Compound, Space group, Theory, 4f electron-addition energy relative to the Fermi level [eV], Valency of the lanthanide ion within Hubbard-I
Sm16AsS15, Pmmm, "the Hubbard-I limit (on PBEsol, with multiplets scaled to measurement)", 0.39, 3